Formula & Symmetry & System & Method & Remark & Result & measured \\
\hline
Zr3Co2Ga3 & No. 189 & +2.25% shear strain between [1-100] and [0001] & r²SCAN & - & mean nearest-neighbour distance 2.629 Å; shortest center-to-vertex distance in the Co coordination polyhedron 2.599 Å; longest Co bond length in the first coordination shell 2.675 Å & - \\
SnZn3S2Se2 & No. 35 & - & MACE-MPA-0 (machine-learned potential) & - & G_H 10.03 GPa; Young's modulus (Voigt–Reuss–Hill average) 27.75 GPa; Hill-averaged Poisson ratio 0.383; longitudinal wave velocity of the polycrystalline aggregate 3.388 km s⁻¹; v_t (polycrystal) 1.474 km s⁻¹; Θ_D (elastic) 171.5 K & - \\
Hf3ZrS3Se5 & No. 8 & - & TM & doubtful: it includes the strain energy of another functional's geometry & formation energy from the elements -1.5 eV/atom & - \\
Pb3GeO8 & No. 3 & -3% biaxial strain in the (001) plane & HSE06 & - & theoretical direct gap E_g,dir 0.754 eV & - \\
BaMoF6 & R-3 & - & HSE06 & - & magnetization M 0.2 μB per atom & - \\
GePBr & P63mc & at 2 GPa & CHGNet 0.3.0+D3(BJ) (machine-learned potential) & - & lowest zone-center optical phonon frequency (negative if imaginary) 18.43 cm⁻¹ & - \\
ordered SnS0.5Se0.5 & - & nanosheet & WC & - & E_vac − E_CBM 3.4 eV & - \\
MnNi5Ga4 & No. 123 & at 10 GPa & r²SCAN & - & ΔV/V -5.108 % & - \\
La2Ni17 & R-3m & - & LDA & doubtful: it includes the strain energy of another functional's geometry & formation energy from the elements -0.1 eV/atom & - \\
Y6ScGaN8 & No. 10 & - & MACE-MPA-0 (machine-learned potential) & - & bulk modulus K 150 GPa & - \\
Sn3Pb2Si & P3m1 & - & HSE06 & - & theoretical band-gap energy 0.0 eV & - \\
C2H4N4 & No. 14 & - & CHGNet 0.3.0+D3(BJ) (machine-learned potential) & - & mean atomic volume 10 Å³/atom & volume = 10.23 Å³/atom (200 K, diffraction) \\
Pb2ZnS3 & No. 38 & - & SevenNet-0 (machine-learned potential) & without LO-TO splitting & top zone-centre optical mode 277 cm⁻¹ & - \\
LaYO3 & P-6m2 & -1.6% biaxial strain in the (0001) plane & r²SCAN & - & electron effective mass 0.55 m_e & - \\
La4GeAsSe2 & No. 10 & - & SevenNet-0 (machine-learned potential) & - & mean atomic volume 30 Å³/atom & - \\
ordered Zn0.4Hg0.6Te & No. 119 & on the lattice of Cd2Hg3Te5 & r²SCAN & - & theoretical band-gap energy 0.0 eV & - \\